{"formula": "ZrHfS4", "case": "two-dimensional structure, using the HfTiS4 cell parameters", "xc": "r²SCAN", "remark": "doubtful", "electron effective mass [m0]": 0.38}
{"formula": "SnGeSi4N8", "sg": "Pm", "xc": "GFN1-xTB (tight binding)", "hole conductivity effective mass (directional harmonic mean) [m0]": 2.148, "G_VRH [GPa]": 67.05, "VRH Young's modulus [GPa]": 173.0, "VRH Poisson's ratio": 0.290, "empirically estimated Vickers hardness [GPa]": 10.12}
{"formula": "BiAgS2", "sg": "R-3m", "xc": "HSE06@PBE", "calculated band gap [eV]": 1.2, "experiment": "BiAgS2 (phase not stated): band gap 0.9 eV (reflectivity)"}
{"formula": "MnFe2Pt4Ni5", "sg": "Pmm2", "case": "+1% biaxial strain in the (100) plane", "xc": "LDA", "lattice parameter along the a axis [angstrom]": 3.577, "b-axis length [angstrom]": 3.676, "c [angstrom]": 11.09, "D_calc [g cm⁻³]": 14.12, "nearest-neighbor distance averaged over all atoms [angstrom]": 2.537, "minimum first-shell distance around Fe [angstrom]": 2.500}
{"formula": "β-NaFeO2-type MgSiN2", "case": "ε_biax = -1.2% in the (010) plane", "xc": "GGA-PBEsol", "static dielectric constant": 9, "experiment": "unstrained MgSiN2 (Pna21): static permittivity 10 (powder)"}
{"formula": "TiO2", "sg": "Fd-3m", "xc": "CHGNet 0.3.0 (machine-learned potential)", "bulk modulus B [GPa]": 108, "experiment": "TiO2 (rutile, P42/mnm): bulk modulus 215.5 GPa (adiabatic, ultrasonic)"}
{"formula": "GaIn3Sb4", "sg": "P-43m", "xc": "GGA-PBEsol", "enthalpy of formation [eV/atom]": -0.1}
{"formula": "Ga2AsSb", "sg": "P3m1", "xc": "GGA-PBE", "enthalpy of formation [eV/atom]": -0.2}
{"formula": "MnI2", "sg": "C2/m", "case": "uniaxially strained by +1.6% along [010]", "xc": "LDA", "maximum site-projected spin moment [μB]": 4.355, "hole conductivity effective mass (directional harmonic mean) [m0]": 0.643, "elastic strain energy [meV atom⁻¹]": 1.221, "stress along the uniaxial loading direction (positive for tension) [GPa]": 0.783, "experiment": "unstrained MnI2 (CdI2 type, P-3m1): ordered moment 4.6 μB (for Mn, helimagnetic phase)"}
{"formula": "Al2InN3", "sg": "P3m1", "case": "ε_biax = -1.5% in the (0001) plane", "xc": "GW (G₀W₀@PBE)", "calculated direct band gap [eV]": 2.019}
{"formula": "antiperovskite SnCa3O", "sg": "Pm-3m", "xc": "CHGNet 0.3.0+D3(BJ) (machine-learned potential)", "volume per atom [Å³ per atom]": 22, "experiment": "volume 22.59 Å³/atom (diffraction)"}
{"formula": "Hf2ZrNbO8", "sg": "R3m", "case": "on the lattice of Hf2ZrGeO8", "xc": "GGA-PBE", "remark": "doubtful", "average DOS within approximately ±0.4 eV of the Fermi level [states/eV per atom]": 0.326}
{"formula": "MoW3S7Se", "sg": "P3m1", "case": "ε_biax = +2% in the (0001) plane", "xc": "optB88-vdW", "elastic strain energy [meV atom⁻¹]": 12.41, "⟨σ_∥⟩ (tension positive) [GPa]": 5.118}
{"formula": "NiCo2Si6", "sg": "I4/mmm", "case": "ε_biax = +2% in the (001) plane", "xc": "GGA-PBEsol", "average DOS within approximately ±0.2 eV of the Fermi level [states/eV per atom]": 0.248, "elastic strain energy [meV atom⁻¹]": 7.127, "⟨σ_∥⟩ (tension positive) [GPa]": 4.591}
{"formula": "ZrTiSi2", "sg": "Pmc21", "xc": "WC", "average DOS within approximately ±0.2 eV of the Fermi level [states/eV per atom]": 0.292}
{"formula": "Ga2AsBr", "sg": "R3m", "case": "ε_biax = -0.5% in the (0001) plane", "xc": "rev-vdW-DF2", "remark": "without LO-TO splitting", "ω_max(Γ) [1/cm]": 270}